Computed values

Q: What does GGA-PBEsol give for orthorhombic PdAu<sub>7</sub> (Cmmm) (-3% uniaxial strain along [100])?
A: The density of states within about 0.2 eV of the Fermi energy is 0.326 states/eV per atom and the stress along the uniaxial loading direction (positive for tension) is -3.574 GPa.

Q: What does r²SCAN give for InGaNSb (P3m1) (+1% biaxial strain in the (0001) plane, other dimensions held)?
A: The density of states within about 0.2 eV of the Fermi energy is 0.188 states/eV per atom.

Q: What does vdW-DF-cx give for β-titanium?
A: The density of states within about 0.2 eV of the Fermi energy is 2.160 states/eV per atom and the average Fermi velocity is 3.104 10⁵ m/s.

Q: What does r²SCAN give for NbMo (Cmmm)?
A: The density of states within about 0.2 eV of the Fermi energy is 0.601 states/eV per atom and the average Fermi velocity is 7.729 10⁵ m/s.

Q: What does optB88-vdW give for hexagonal NbWS<sub>4</sub> (P-6m2)?
A: The density of states within about 0.2 eV of the Fermi energy is 0.444 states/eV per atom.

Q: What does GGA-PBE give for tetragonal PtCoGeSi (P4mm)?
A: The density of states within about 0.2 eV of the Fermi energy is 0.554 states/eV per atom and the average Fermi velocity is 3.318 10⁵ m/s.

Task: estimate the DFT-LDA result for tetragonal Cu<sub>4</sub>SbAs (P4mm) (+2.25% biaxial strain in the (001) plane).
Answer: density of states within about 0.2 eV of the Fermi energy 0.343 states/eV per atom

Q: What does WC give for monoclinic Ta<sub>3</sub>NbC<sub>4</sub> (C2/m) (+1.6% uniaxial strain along [010], other dimensions held)?
A: The density of states within about 0.2 eV of the Fermi energy is 0.346 states/eV per atom.

Q: What does GGA-PBE give for trigonal Zr<sub>2</sub>NbN<sub>3</sub> (P-3m1)?
A: The density of states within about 0.2 eV of the Fermi energy is 0.369 states/eV per atom.

Task: estimate the GGA-PBEsol result for ZrTiSi4 (Amm2) (+2% biaxial strain in the (001) plane).
Answer: density of states within about 0.2 eV of the Fermi energy 0.261 states/eV per atom, E<sub>strain</sub> 11.62 meV per atom and mean in-plane stress σ<sub>∥</sub> (positive = tensile) 5.993 GPa

Task: estimate the GGA-PBE result for face-centered cubic nickel.
Answer: density of states within about 0.2 eV of the Fermi energy 1.672 states/eV per atom, average Fermi velocity 2.824 10⁵ m/s, spin polarization around the Fermi energy -78.92 % and largest on-site spin moment 0.677 μB
As measured, Ni (Fm-3m) has an ordered moment of 0.6 μB (for Ni, reduced to saturation at 0 K).

Q: What does GGA-PBE give for VGa3 (Pm-3n) (at 10 GPa) (remark: not the ground state)?
A: The density of states within about 0.2 eV of the Fermi energy is 0.845 states/eV per atom, the spin polarization around the Fermi energy is 62.15 % and the largest on-site spin moment is 0.451 μB.

Task: estimate the DFT-LDA result for tetragonal La<sub>2</sub>MoSbSe<sub>2</sub> (P-4m2) (at 1 GPa).
Answer: density of states within about 0.2 eV of the Fermi energy 0.751 states/eV per atom

Task: estimate the PW91 result for Sn3Si5 (P3m1).
Answer: density of states within about 0.2 eV of the Fermi energy 0.066 states/eV per atom

Q: What does r2SCAN+rVV10 give for CdSn2ZnO4 (Pmm2) (at 6 GPa)?
A: The density of states within about 0.2 eV of the Fermi energy is 0.106 states/eV per atom.

Q: What does AM05 give for orthorhombic tungsten monophosphide (Pnma) (on the lattice of FeP)?
A: The density of states within about 0.2 eV of the Fermi energy is 0.313 states/eV per atom.

Task: estimate the r²SCAN result for MnAl (Pm-3m) (+1.5% shear strain between [110] and [001]).
Answer: density of states within about 0.2 eV of the Fermi energy 0.508 states/eV per atom, average Fermi velocity 5.491 10⁵ m/s, spin polarization around the Fermi energy -42.44 % and largest on-site spin moment 3.359 μB
Experimentally, unstrained MnAl (τ, P4/mmm) has an ordered moment of 1.94 μB (for Mn).

Q: What does r²SCAN give for tetragonal rutile vanadium(IV) oxide (at 2.5 GPa)?
A: The density of states within about 0.2 eV of the Fermi energy is 0.852 states/eV per atom.

Task: estimate the GGA-PBEsol result for In2CTe (R3m).
Answer: density of states within about 0.2 eV of the Fermi energy 0.018 states/eV per atom

Task: estimate the DFT-LDA result for trigonal TiSTe (P-3m1).
Answer: density of states within about 0.2 eV of the Fermi energy 0.622 states/eV per atom

Task: estimate the LDA (VWN) result for L12 NbRu<sub>3</sub> (Pm-3m).
Answer: density of states within about 0.2 eV of the Fermi energy 1.104 states/eV per atom and average Fermi velocity 4.846 10⁵ m/s

Q: What does PBEsol+SOC give for trigonal Hf<sub>4</sub>Al<sub>2</sub>CN (P-3m1)?
A: The density of states within about 0.2 eV of the Fermi energy is 0.359 states/eV per atom.

Q: What does r²SCAN give for tetragonal VNb<sub>2</sub>GeSi<sub>5</sub> (I4mm) (at 6 GPa)?
A: The density of states within about 0.2 eV of the Fermi energy is 0.315 states/eV per atom.

Q: What does GGA-PBEsol give for rhombohedral Pd<sub>4</sub>Ga<sub>3</sub>Si (R3)?
A: The density of states within about 0.2 eV of the Fermi energy is 0.208 states/eV per atom.